When rhombohedral ScAlO3 (scandium aluminum oxide) (R3c) ([0001] axis strained uniaxially by -1.2%) is calculated with rigid-ion Morse (force field), the energy relative to the unstrained cell is 1.153 meV/atom and the uniaxial stress, positive in tension is -3.067 GPa. When monoclinic Cu2In2S3Se (C2) ((001) in-plane biaxial strain of -1.5%) is calculated with SevenNet-l3i5 (machine-learned potential), the volume is 22.3 Å³/atom. We ran SevenNet-l3i5 (machine-learned potential) on tetragonal NaBiF2Br2 (P4mm) and found that its volume is 19.8 Å³/atom. When trigonal Cu2InScO4 (copper indium scandium oxide) (P-3m1) is calculated with GW (G0W0@PBE), the theoretical band gap is 1.79 eV. We ran LDA on rhombohedral ordered Sn0.2Si0.8C (R3m) ((10-10) in-plane biaxial strain of +1%) (remark: doubtful: the gap is so narrow that the bands may be inverted) and found that its hole mass (harmonic mean over directions) is 0.588 m_e. We ran r2SCAN on orthorhombic VMoGeSi3 (Amm2) (under 1.5 GPa) and found that its density of states within about 0.2 eV of the Fermi level is 0.343 states/eV per atom. We ran Tersoff (force field) on orthorhombic ordered Si0.5Ge0.5 (Pmma) (remark: without LO-TO splitting) and found that its top optical phonon is 511 cm-1. In experiments on Si0.5Ge0.5 (diamond-type random alloy, Fd-3m), the highest zone-centre phonon is 490 cm⁻¹ (film, 300 K, Raman scattering). When cubic InTe (indium telluride) (Fm-3m) (under 1 GPa) is calculated with r2SCAN, the density of states within about 0.2 eV of the Fermi level is 0.466 states/eV per atom and the mean Fermi velocity is 9.743 10⁵ m/s. When ferroelectric orthorhombic HfO2 (ε_biax = +1.5% in the (001) plane, all other strains zero) is calculated with PBE, the hole mass (harmonic mean over directions) is 1.918 m_e, the energy relative to the unstrained cell is 6.735 meV/atom and the mean in-plane stress, positive in tension is 6.375 GPa. We ran WC on Pt6SbP (I4mm) and found that its density of states within about 0.2 eV of the Fermi level is 0.417 states/eV per atom. We ran PBE+D3(BJ) on monoclinic AuTeI (P21/c) and found that its lattice constant a is 7.081 Å, its lattice constant b is 7.533 Å, its lattice constant c is 7.436 Å, its density is 7.857 g/cm³, its mean distance to the nearest neighbour is 2.686 Å and its β of the conventional cell is 105.8 °. In experiments on AuTeI (P21/c), a = 7.313, b = 7.624, c = 7.255 Å (crystal structure determination, on the paper's own axes). We ran PBEsol on monoclinic Sc2GeSiO7 (Cm) (remark: doubtful) and found that its hole mass (harmonic mean over directions) is 2.940 m_e. We ran PBE+rVV10L on rhombohedral Cd2SiGeO6 (R-3) and found that its hole mass (harmonic mean over directions) is 1.878 m_e. When hexagonal AgCuN (silver copper nitride) (P-6m2) is calculated with revPBE+D3(BJ)+SOC, the energy of formation is 0.71 eV/atom. We ran PBE on rhombohedral Li2NiCo3O8 (lithium nickel cobalt oxide) (R3m) (under 6 GPa) and found that its volume is 9.0 Å³/atom. When trigonal InAl2Sb3 (indium aluminum antimonide) (P3m1) is calculated with r2SCAN, the volume is 31.3 Å³/atom. When Hf5CN4 (R-3m) is calculated with LDA, the energy of formation is -1.98 eV/atom. We ran LDA on tetragonal Hf5C2N3 (I4/mmm) (uniaxial [001] strain of +2.4%, laterally clamped) and found that its density of states within about 0.2 eV of the Fermi level is 0.241 states/eV per atom. When orthorhombic SrAl2HfO6 (strontium aluminum hafnium oxide) (Imm2) ((001) in-plane biaxial strain of -0.8%) is calculated with PBE, the longest distance from Sr to its first shell of neighbours is 2.508 Å and the strain normal to the (001) plane is 0.443 %. When a two-dimensional (2D) nanosheet of GaSbBr6 is calculated with PBE, the ionization energy is 6.68 eV. When trigonal In2CS (P3m1) is calculated with PBE, the energy of formation is 0.23 eV/atom. When orthorhombic InI (indium iodide) (Cmcm) is calculated with r2SCAN+rVV10, the theoretical smallest direct gap is 1.577 eV. When rhombohedral Sc2RuFeO6 (scandium ruthenium iron oxide) (R3) is calculated with PBEsol, the volume is 10.8 Å³/atom. We ran r2SCAN on orthorhombic In3AlP2As2 (Fmm2) (Amm2 ordered phase, 50% dissimilar pairs) and found that its energy relative to the Pmm2 order is -6.707 meV/atom.